{"formula": "NiIrCo intermetallic", "sg": "P3m1", "case": "shear strain of +3% between the [0001] and [11-20] directions", "xc": "PBE", "remark": "doubtful", "net magnetic moment [μB/atom]": 0.00}
{"formula": "MnGeN2", "sg": "P3m1", "case": "+1% biaxial strain in the (0001) plane", "xc": "LDA", "remark": "not the ground state", "net magnetic moment [μB/atom]": 0.57}
{"formula": "L10 NiFe", "sg": "P4/mmm", "xc": "PBEsol", "net magnetic moment [μB/atom]": 1.58, "observed": "Fe0.5Ni0.5 (alloy, Fm-3m): saturation moment per atom = 1.65 μB (magnetisation)"}
{"formula": "CoCu intermetallic", "sg": "Cmmm", "xc": "PBEsol", "net magnetic moment [μB/atom]": 0.77}
{"formula": "manganese indium carbide (Mn3InC)", "sg": "Pm-3m", "case": "FM ordering", "xc": "r2SCAN", "net magnetic moment [μB/atom]": 1.71}
{"formula": "CrFeCuIn", "sg": "P4mm", "xc": "PBE", "remark": "not the ground state", "net magnetic moment [μB/atom]": 1.27}
{"formula": "Ti2Cl3Br3", "case": "2D sheet", "xc": "PBEsol", "net magnetic moment [μB/atom]": 0.25}
{"formula": "RbMnF5", "sg": "Pmc21", "xc": "PBE+U", "net magnetic moment [μB/atom]": 0.43}
{"formula": "EuMg2Bi2 intermetallic", "sg": "P-3m1", "case": "ε_biax = +1.6% in the (0001) plane", "xc": "PBEsol", "net magnetic moment [μB/atom]": 1.40, "observed": "unstrained EuMg2Bi2 (trigonal CaAl2Si2-type, P-3m1): saturation moment per atom = 1.36 μB (single crystal, 2 K, SQUID magnetometry)"}
{"formula": "ilmenite-type MnSnO3", "sg": "R-3", "xc": "TPSS", "net magnetic moment [μB/atom]": 0.00}
{"formula": "iron cobalt niobium oxide (FeCoNb2O8)", "sg": "Cm", "xc": "r2SCAN", "net magnetic moment [μB/atom]": 0.08}
{"formula": "Co2NiCu", "sg": "Cm", "xc": "LDA", "net magnetic moment [μB/atom]": 0.87}
{"formula": "LaCrTeO6", "sg": "P-31c", "xc": "PBEsol", "net magnetic moment [μB/atom]": 0.33}
{"formula": "FeAs2O6", "sg": "Pmna", "xc": "PBE+U", "net magnetic moment [μB/atom]": 0.44}
{"formula": "CoCu2", "sg": "I4/mmm", "case": "-1% biaxial strain in the (110) plane", "xc": "WC", "net magnetic moment [μB/atom]": 0.52}
{"formula": "rubidium manganese vanadium oxide (Rb2MnV4O13)", "sg": "I4mm", "xc": "r2SCAN", "net magnetic moment [μB/atom]": 0.15}
{"formula": "spinel NiIn2S4", "xc": "PBEsol", "remark": "not the ground state", "net magnetic moment [μB/atom]": 0.20}
{"formula": "Cd2FeGe2O7", "sg": "P-421m", "xc": "r2SCAN", "net magnetic moment [μB/atom]": 0.36}
{"formula": "manganese selenide (MnSe)", "sg": "R-3m", "case": "4 GPa", "xc": "BLYP", "net magnetic moment [μB/atom]": 0.00}
{"formula": "molybdenum nickel silicide (Mo12NiSi3)", "sg": "Pmmm", "xc": "PBE", "net magnetic moment [μB/atom]": 0.00}
{"formula": "Sb2MnFeO6", "sg": "R3", "xc": "r2SCAN", "net magnetic moment [μB/atom]": 0.10}
{"formula": "neodymium lanthanum bromide (NdLaBr4)", "case": "2D sheet", "xc": "PBEsol", "net magnetic moment [μB/atom]": 0.70}
{"formula": "BaCr2Si2O8", "sg": "P-3m1", "xc": "PBE+U", "net magnetic moment [μB/atom]": 0.00}
{"formula": "nickel aluminum germanide (Ni9Al2Ge)", "sg": "P-3m1", "xc": "vdW-DF2", "net magnetic moment [μB/atom]": 0.13}